Computed values

According to PBEsol, KHF2 [P63/mmc, #194] has a volume of 17.0 Å^3/atom. Experiment gives KHF2 (I4/mcm) a volume of 13.68 Å³/atom (diffraction). According to LDA, Sr2ZrPbO6 [P21/c, #14] (remark: doubtful: it includes the strain energy of another functional's geometry) has a formation energy from the elements of -3.04 eV atom⁻¹. According to SevenNet-0 (machine-learned potential), CsRb3S2 [P-4m2] has a volume of 41.9 Å^3/atom. According to LAK, Sr2CrTaO6 [I4/m, #87] (remark: not the ground state) has a maximum site-projected spin moment of 2.787 μB. At the HSE06 level, AuZn2Pb [P4/mmm] (remark: doubtful: it includes the strain energy of another functional's geometry) shows a formation energy from the elements of 0.00 eV atom⁻¹. According to DD-RSH-CAM, Ag2MgCl2Br2 [Cmmm, #65] has a computed VBM–CBM gap of 3.75 eV. According to rev-vdW-DF2, Nb2ZrSeTe5 [P3m1, #156] ((0001) in-plane biaxial strain of +2.4%) has a volume of 27.5 Å^3/atom. At the r²SCAN level, LaCuF6 [R-3] shows an effective mass of electrons of 2.27 mₑ.